Calculated properties

We ran LDA on a neutral Sn vacancy (VSn) (site 1 of 2) in orthorhombic Ag3Cu3Sn2 (space group Pmm2, No. 25) (-0.75% biaxial strain in the (100) plane of the ordered structure, 32-atom supercell, referenced to the pure elements) and found that its formation energy E_f is 1.4 eV. When the hexagonal NiHI (11-20) surface (space group P6_3/mmc, No. 194) (d_slab = 4.4 Å) is calculated with vdW-DF (remark: doubtful), the density of states within about 0.2 eV of the Fermi energy is 0.451 states/eV per atom. When the CsCl-type LiPd (110) surface (d_slab = 10.4 Å) is calculated with revPBE, the density of states within about 0.2 eV of the Fermi energy is 0.338 states/eV per atom. We ran PBEsol on Au replacing Ni (AuNi) in cubic CoNi3Si8 (space group Pm-3m, No. 221) (sublattice concentration 1/6) and found that its density of states within about 0.4 eV of the Fermi energy is 0.256 states/eV per atom. When triclinic Sn4P4IBr3 (space group P1, No. 1) is calculated with rev-vdW-DF2 (remark: doubtful: it includes the strain energy of another functional's geometry), the SnPI–SnPBr mixing energy (Cm endmembers as reference) is 0.293 meV atom⁻¹. When Hf4ZrS10 (space group C2/m) is calculated with PBE+D3(BJ), the formation energy is -1.7 eV atom⁻¹. We ran LDA on the (110) surface of chalcopyrite CdSiAs2 (space group I-42d) (8.5 Å film) and found that its E_vac − E_CBM is 4.4 eV. In the lab, CdSiAs2 (chalcopyrite, I-42d) shows an electron affinity of 3.85 eV. When a (001)-oriented slab of FeCo3 (~8 Å thick ({111} of the parent cubic lattice)) is calculated with LDA, the E_vac − E_F is 5.4 eV. We ran Stillinger-Weber (force field) on orthorhombic Zn4S3Te (space group Amm2, No. 38) and found that its arithmetic mean of the Voigt and Reuss shear moduli is 35.08 GPa, its VRH Young's modulus is 92.96 GPa, its Poisson's ratio from the Hill-averaged bulk and shear moduli is 0.325, its v_L (polycrystal) is 5.462 km s⁻¹, its polycrystalline transverse sound velocity is 2.782 km s⁻¹ and its elastic Debye temperature θ_D is 330.1 K. We ran LDA on orpiment (As2S3) (space group P21/c) (remark: doubtful: it includes the strain energy of another functional's geometry) and found that its formation energy is -0.2 eV atom⁻¹. Measurements on it find a formation enthalpy of -85.8 kJ/mol (α, orpiment, 298.15 K). We ran SevenNet-0 (machine-learned potential) on the brookite TiO2 (010) surface (space group Pbca, No. 61) (d_slab = 13.9 Å) and found that its surface energy is 0.8 J/m². Measurements on TiO2 (brookite, Pbca) find a mean surface energy of 1 J/m² (calorimetry). When In substituting for Ge (site 2 of 2) in Ge5SiN8 (space group I-4) (1 in 10) is calculated with r²SCAN (remark: doubtful), the largest local magnetic moment (spin contribution) is 0.437 μ_B. We ran LDA on Se replacing C (SeC) in orthorhombic Nb4CN3 (space group Cmm2, No. 35) (sublattice concentration 1/4) (remark: doubtful) and found that its density of states within about 0.4 eV of the Fermi energy is 0.263 states/eV per atom. We ran PBE on the (11-20) surface of ScInN2 (space group R-3m) (4.9 Å film) and found that its mean distance to the closest neighbouring atom is 2.209 Å, its film thickness (nucleus to nucleus) is 3.374 Å and its shortest interatomic distance is 2.090 Å. When orthorhombic Ga2ScInN4 (space group Pmmm, No. 47) is calculated with PBE, the ρ is 6.570 g/cm³, the mean distance to the closest neighbouring atom is 2.216 Å, the a is 3.173 Å, the cell length b is 4.489 Å, the length of lattice vector c is 6.304 Å and the average distance from Ga to its 6 nearest neighbors is 2.239 Å. When the cubic KF (001) surface (space group Fm-3m, No. 225) (d_slab = 10.8 Å) is calculated with PBE, the calculated E_gap is 5.2 eV. Experimentally, bulk KF (rocksalt, Fm-3m) has a band gap of 10.7 eV. We ran revPBE+D3(BJ) on a neutral Se vacancy (VSe) (3-fold site) in a sheet of Sb2Se3 (periodic cell with 35 atoms) and found that its valence band maximum below the vacuum level is 4.9 eV. When a 2D sheet of trigonal NbSeTe (space group P-3m1, No. 164) (5-layer) is calculated with PBE+D3(BJ), the cleaving energy is 0.6 J/m². We ran PBE on the wurtzite LiBr (10-10) surface (d_slab = 14.3 Å) (remark: doubtful: it includes the strain energy of another functional's geometry) and found that its surface energy is 0.2 J/m². We ran PBE on the tetragonal In2Te5 (100) surface (space group I4/m, No. 87) (d_slab = 12.0 Å) and found that its valence band maximum below the vacuum level is 5.4 eV. We ran LDA on a (110) film of Ni2ZnGa (about 8 Å thick, with Si for the outermost Ga) and found that its density of states within about 0.2 eV of the Fermi energy is 0.578 states/eV per atom. We ran PET-MAD-S 1.6 (machine-learned potential) on orthorhombic GaAl2AsSb2 (space group Imm2, No. 44) and found that its volume is 27 Å^3/atom. When the orthorhombic BiSbSe3 (100) surface (space group Pnma, No. 62) (d_slab = 5.8 Å) is calculated with HSE06, the calculated E_gap is 1.5 eV. When the hexagonal MoP (11-20) surface (d_slab = 8.0 Å) is calculated with PBEsol, the density of states within about 0.2 eV of the Fermi energy is 0.884 states/eV per atom. When the (110) surface of InN (space group F-43m) (7.1 Å film) is calculated with revPBE+D3(BJ), the calculated E_g (direct) is 0.769 eV. In the lab, bulk InN (zincblende, F-43m) shows a band gap of 0.61 eV (direct). We ran PBEsol on tetragonal Fe2Co3 (space group I4/mmm, No. 139) and found that its net spin moment is 2.1 Bohr magnetons per atom. We ran HSE06@PBE on the (0001) surface of beta-Si3N4 (space group P63/m) (5.9 Å film) and found that its calculated E_g (direct) is 3.628 eV. Experimentally, bulk Si3N4 (Fd-3m) has a band gap of 5.05 eV. When a (11-20)-oriented slab of CdZnO2 (film thickness ~8 Å, plane indexed on the ordered lattice, Sn replacing the outermost Cd atoms) is calculated with HSE06@PBE, the calculated E_gap is 2.2 eV. We ran PBE on trigonal Nb2C (space group P-3m1, No. 164) and found that its density of states within about 0.2 eV of the Fermi energy is 0.458 states/eV per atom and its Fermi velocity averaged over the Fermi surface is 3.007 10⁵ m/s. We ran PBE on the rhombohedral Al2PAs (11-20) surface (space group R3m, No. 160) (d_slab = 15.8 Å) and found that its valence band maximum below the vacuum level is 5.6 eV. We ran RPBE on the (010) surface of NbVO5 (space group Cm) (5.6 Å film) and found that its E_vac − E_CBM is 4.4 eV. When the cubic NiSi2 (110) surface (space group Fm-3m, No. 225) (d_slab = 3.8 Å) is calculated with PBE, the surface energy is 1.2 J/m².